Computed values

## K2NaGaAs2 [Ibam]
r2SCAN+rVV10 results
net moment: 0.0 μB/atom

## MnIr2Zn [Fm-3m, cubic]
r2SCAN meta-GGA results
root-mean-square Fermi velocity: 4.09 10⁵ m/s
plasma frequency along a: 4.13 eV
plasma frequency along b: 4.13 eV
plasma frequency along c: 4.13 eV

## BaTeS3 [Pnma, orthorhombic], (011) face
r2SCAN meta-GGA results
adsorption energy of whole H2 in r2SCAN: -0.06 eV

## Ca2FeN2 [C2/m, monoclinic], (20-1) face
r2SCAN meta-GGA results
surface energy: 0.8 J/m2

## 1:2 ordered perovskite Ba3NiNb2O9
HSE06 hybrid DFT results
calculated band gap: 4.3 eV

## ScSe2S [P21/m]
r2SCAN+rVV10 results
net moment: 0.0 μB/atom

## Ag2BeSiTe4 [I-4, tetragonal]
r2SCAN meta-GGA results
bulk modulus: 50 GPa

## defect chalcopyrite CdAl2S4 [I-4]
r2SCAN meta-GGA results
shear modulus: 23 GPa
Young's modulus: 59 GPa

## LaAl3 [Pm-3m, cubic]
r2SCAN meta-GGA results
bulk modulus: 66 GPa
lab value: LaAl3 (P63/mmc): bulk modulus = 63 GPa (high-pressure equation of state)

## TmBi3Nb12O36 [Cm], no spin
r2SCANh results
volume: 13 Å³/atom

## Li4TaNb3O12 [R3, rhombohedral]
HSE06 hybrid DFT results
energy of formation: -2.7 eV/atom

## Mg2Cd2TeSe3 [C2, monoclinic]
r2SCAN+rVV10 results
calculated band gap: 1.9 eV

## Au2ZnGa2 [P6_3/mmc, hexagonal], (10-10) face
r2SCAN meta-GGA results
remark: on (10−10), next to Au and Ga
barrier to splitting gaseous H2 in r2SCAN: 0.912 eV
transition-state energy for splitting H2 in r2SCAN: 0.91 eV

## AgCu15P16N32 [I-4]
r2SCANh results
calculated band gap with spin-orbit coupling: 3.03 eV
density: 5.40 g/cm³
energy above competing phases: 15 meV/atom

## minium (Pb3O4)
r2SCAN+rVV10 results
density: 8.85 g/cm³
energy above competing phases: -11 meV/atom
cohesive energy: 4.12 eV/atom
lab value: density = 9.05 g/cm³ (powder), cohesive energy = 3.3927 eV per atom (tetragonal, 0 K)

## Sr8Hf7WN16 [C2/m, monoclinic]
r2SCANh results
energy of formation: -1.5 eV/atom